Computed values

PBE gives tetragonal WSiO4 (I-4m2) a density of electronic states g(E) within roughly 0.2 eV on either side of the Fermi level of 0.482 states/eV per atom.
HSE06@PBE predicts that a 2D form of ordered Sb2S0.5Se2.5 has an ionisation energy of 5.52 eV.
PBEsol gives tetragonal AlTaO4 (I41/a) a calculated bandgap of 3.49 eV.
PBE predicts that orthorhombic NbWMo6 (Pmmm) (ε_[100] = +3.6%, uniaxial) has a density of electronic states g(E) within roughly 0.2 eV on either side of the Fermi level of 0.548 states/eV per atom, an energy relative to the unstrained structure of 22.48 meV/atom and a uniaxial stress σ (positive in tension) of 12.40 GPa.
PET-MAD-S 1.6 (machine-learned potential) gives pyrite-type CdSe2 (Pa-3) a polycrystalline shear modulus in the Voigt-Reuss-Hill approximation of 23.56 GPa, a Hill-averaged Young's modulus of 61.45 GPa, an elastic stiffness c11 of 82.03 GPa, an elastic stiffness c12 of 37.35 GPa and an elastic stiffness c44 of 24.41 GPa.
PBEsol predicts that In3GaNAs3 (Pmm2) has an E_form of -0.03 eV/atom.
PET-MAD-S 1.6+D3(BJ) (machine-learned potential) predicts that rhombohedral NaLiZrMoO6 (R3) has a bulk modulus K of 95 GPa.
PBEsol predicts that rhombohedral InAlO3 (R3c) (remark: without LO-TO splitting) has a highest optical phonon frequency at Γ of 676 cm⁻¹.
GW (G0W0 from PBE) gives wurtzite BP (P63mc) a calculated bandgap of 1.75 eV. Measurements on BP (adamantine, F-43m) find a band gap of 2.0 eV (300 K).
HSE06 predicts that WMoS2Se2 (P-6m2) (+3% biaxial strain in the (0001) plane) has a calculated lowest direct bandgap of 0.515 eV. Measurements on WMoS2Se2 (alloy, P63/mmc) find an optical gap of 1.74 eV (nanostructure, UV-Vis absorbance).
r2SCAN predicts that PtAu (P-6m2) (-1% uniaxial strain along [0001]) has a density of electronic states g(E) within roughly 0.2 eV on either side of the Fermi level of 0.479 states/eV per atom, a ⟨vF⟩ of 7.702 10⁵ m/s, an energy relative to the unstrained structure of 0.740 meV/atom and a uniaxial stress σ (positive in tension) of -1.806 GPa.
PET-MAD-S 1.6 (machine-learned potential) gives monoclinic WRu3O8 (P2/m) (under biaxial strain of +4.5% in the (001) plane, other dimensions fixed) an energy relative to the unstrained structure of 61.57 meV/atom and an avg. in-plane stress (+ = tension) of 19.00 GPa.
PBEsol gives trigonal InTe2 (P-3m1) ((001) biaxial strain, ε = +1%) a density of electronic states g(E) within roughly 0.2 eV on either side of the Fermi level of 0.578 states/eV per atom.
PBE gives orthorhombic Li7Pb2 (Cmmm) (ε_[100] = -0.75%, uniaxial) a volume per atom of 18.7 Å3/atom. As measured, unstrained Li7Pb2 (P-3m1) has a volume of 18.66 Å³/atom (diffraction).
PBE gives α-MgH2 a lattice parameter a of 4.518 Å, a length of lattice vector c of 3.014 Å, a mass density of 1.421 g/cm³, an avg. NN distance rNN of 1.945 Å, a shortest Mg–neighbor distance in the first coordination shell of 1.945 Å and a distance from magnesium to the furthest atom in its first coordination sphere of 1.958 Å. Measurements on it find a = 4.517, c = 3.02 Å (tetragonal) and a density of 1.45 g/cm³.
rVV10+SOC gives ThGa (Pm-3m) a volume per atom of 26.0 Å3/atom. Experimentally, ThGa (Pnma) has a volume of 25.58 Å³/atom (diffraction).
PBEsol predicts that cubic ordered KTa0.5Nb0.5O3 (Fm-3m) has an E_form of -2.67 eV/atom.
PBE predicts that tetragonal GdSeS (P4/nmm) has a largest on-site spin moment of 6.729 μ_B.
PBE gives Co2Au2In3Al3 (Pm) (+2.4% biaxial strain in the (001) plane, other dimensions held) an energy relative to the unstrained structure of 13.20 meV/atom and an avg. in-plane stress (+ = tension) of 4.873 GPa.
revTPSS predicts that trigonal WVS2Se2 (P3m1) ((0001) biaxial strain, ε = +2.4%) has a density of electronic states g(E) within roughly 0.2 eV on either side of the Fermi level of 0.272 states/eV per atom, a DOS spin polarization near EF of -57.86 % and a largest on-site spin moment of 0.833 μ_B.
PET-OMat-S (machine-learned potential) gives monoclinic V2PtNiSi4 (Pm) a polycrystalline shear modulus in the Voigt-Reuss-Hill approximation of 77.36 GPa and a Hill-averaged Young's modulus of 199.4 GPa.
PBE+D3(BJ) gives monoclinic WMo2S6 (Cm) (ε_[010] = -1.5%, uniaxial) a distance from molybdenum to the furthest atom in its first coordination sphere of 2.412 Å and a strain averaged over the two transverse directions of 0.318 %.
PBE gives ZrCo6Ge6 (P6/mmm) (+4.5% shear strain between [0001] and [1-100]) an avg. NN distance rNN of 2.423 Å, a shortest Co–neighbor distance in the first coordination shell of 2.377 Å and a distance from cobalt to the furthest atom in its first coordination sphere of 2.672 Å.
PBE predicts that ScGaN2 (P3m1) has a mass density of 4.490 g/cm³, an avg. NN distance rNN of 2.007 Å, a lattice parameter a of 3.390 Å, a length of lattice vector c of 5.303 Å and a mean distance between the Ga site and its first-shell neighbors of 1.968 Å.